First-principles data

Task: estimate the DFT-HSE06 result for Pt2RbTe3 (R-3m).
Answer: calculated Eg (direct) 0.99 eV

Q: What does DFT-HSE06 give for BiCsNa2 (Fm-3m)?
A: The calculated band gap Eg is 0.64 eV.

Q: What does a fit to the RPA's screening (on r2SCAN's bands) give for Al2BH12Li3 (P1)?
A: The inverse screening radius is 1.12 Å⁻¹.

Task: estimate the DFT-r2SCAN result for Li2O4TiZn (Pc).
Answer: calculated band gap Eg 4.84 eV

Task: estimate the DFT-r2SCAN result for Be2SiO4 (beryllium orthosilicate) (I-4).
Answer: average volume per atom 8.5 Å^3/atom
As measured, Be2SiO4 (R-3) has a volume of 8.75 Å³/atom (298 K, diffraction).

Task: estimate the r2SCAN+rVV10 result for HoLuS3 (R3) (remark: 4f moments left out).
Answer: net magnetization 0.00 μB/atom

Task: estimate the r2SCAN+U result for Cl5Fe2NaO (P1).
Answer: site magnetic moment (max.) 3.65 μB, magnetization 0.00 T and magnetic energy difference ΔE = E_other − EFM (lowest-energy other order) -154 meV per magnetic atom

Q: What does DFT-PBE give for O6Sc2U (P42/mnm)?
A: The average volume per atom is 13.1 Å^3/atom.

Q: What does r2SCAN+rVV10 give for spherocobaltite (cobaltous carbonate)?
A: The site magnetic moment (max.) is 2.58 μB, the magnetization is 0.00 T and the magnetic energy difference ΔE = E_other − EFM (lowest-energy other order) is -10 meV per magnetic atom.
When CoCO3 (R-3c) is measured, the saturation magnetisation is 0.0603 T (in the basal plane, spontaneous weak ferromagnetic moment of canted antiferromagnet, not sublattice saturation).

Task: estimate the DFT-r2SCAN result for KLiO (P4/nmm).
Answer: shear elastic modulus 29 GPa and elastic modulus 70 GPa

Q: What does a fit to the RPA's screening (on r2SCAN's bands) give for pyrite-type MgSe2?
A: The inverse screening radius is 1.22 Å⁻¹.

Q: What does DFT-r2SCAN give for LaRe4B4 (P42/n)?
A: The net magnetization is 0.00 μB/atom.